Computed values

[r2SCAN] AgPtMg2 (Fm-3m): electron-phonon resistivity at 300 K = 4.7 μΩ cm
[PBEsol] Ru4NbY3 (P4/mmm): electron-phonon resistivity at 300 K = 8.0 μΩ cm
[r2SCAN] NiGe2 (Fm-3m): electron-phonon resistivity at 300 K = 11.7 μΩ cm
[PBEsol] Zr3C2 (P-3m1): electron-phonon resistivity at 300 K = 29.7 μΩ cm
[r2SCAN] Al4W2La (I4/mmm): electron-phonon resistivity at 300 K = 31.2 μΩ cm
[PBEsol] NiInSb (F-43m): electron-phonon resistivity at 300 K = 11.1 μΩ cm
[PBEsol] AlCuNiIr (F-43m): electron-phonon resistivity at 300 K = 7.7 μΩ cm
[PBEsol] CuO (P4_2/mmc): electron-phonon resistivity at 300 K = 32.8 μΩ cm
[r2SCAN] Ga3ZnZr2 (R-3m): electron-phonon resistivity at 300 K = 30.5 μΩ cm
[PBEsol] Ti3C2 (R-3c), on the lattice of Mo3C2: electron-phonon resistivity at 300 K = 46.1 μΩ cm
[r2SCAN] CoGeSi (F-43m): electron-phonon resistivity at 300 K = 13.3 μΩ cm
[r2SCAN] Al5CuRh2 (Pm): electron-phonon resistivity at 300 K = 14.8 μΩ cm
[r2SCAN] NiRhP (P4/nmm): electron-phonon resistivity at 300 K = 19.4 μΩ cm
[r2SCAN] AlAuBaGe2 (I4mm): electron-phonon resistivity at 300 K = 15.3 μΩ cm
[r2SCAN] Ti2AlO (P63/mmc): electron-phonon resistivity at 300 K = 57.5 μΩ cm
[PBEsol] ZrY3N4 (Cmmm): electron-phonon resistivity at 300 K = 15.2 μΩ cm
[r2SCAN] SnHfTi2 (Cmcm): electron-phonon resistivity at 300 K = 49.1 μΩ cm
[r2SCAN] Nb2Ta2CN (Imm2) (remark: doubtful): electron-phonon resistivity at 300 K = 158.8 μΩ cm
[PBEsol] HfTa3Nb4 (P4/mmm): electron-phonon resistivity at 300 K = 28.5 μΩ cm
[PBEsol] Sr4As2N (I4/mmm) (remark: doubtful): electron-phonon resistivity at 300 K = 64.2 μΩ cm
[PBEsol] AlTi2TaB8 (P6/mmm): electron-phonon resistivity at 300 K = 14.4 μΩ cm
[PBEsol] IrTaCa (P4/nmm): electron-phonon resistivity at 300 K = 15.5 μΩ cm
[PBEsol] AuAgTe2 (P3m1): electron-phonon resistivity at 300 K = 58.9 μΩ cm
[PBEsol] Rh2LaSi2N (I4/mmm): electron-phonon resistivity at 300 K = 28.0 μΩ cm
[PBEsol] ScAg2In4 (P4/mmm): electron-phonon resistivity at 300 K = 16.3 μΩ cm
[r2SCAN] LaRu2SiP (I4mm): electron-phonon resistivity at 300 K = 26.3 μΩ cm
[PBEsol] Ir2SrSi2 (I4/mmm): electron-phonon resistivity at 300 K = 14.6 μΩ cm
[PBEsol] NbTa2HfC4 (Pmmm), at the lattice parameters of VTa2NbC4: electron-phonon resistivity at 300 K = 15.4 μΩ cm
[PBEsol] CuPt5 (P-62m): electron-phonon resistivity at 300 K = 30.8 μΩ cm
[PBEsol] MoTa2Ti (Fm-3m): electron-phonon resistivity at 300 K = 19.9 μΩ cm
[r2SCAN] RhLa2Se (R-3m): electron-phonon resistivity at 300 K = 41.9 μΩ cm
[PBEsol] β-AlLi, biaxially strained by +2.25% in the (110) plane (remark: doubtful: two programs disagree under PBEsol): electron-phonon resistivity at 300 K = 33.6 μΩ cm [lab value: unstrained AlLi (Fd-3m): resistivity = 27 μΩ cm (295 K)]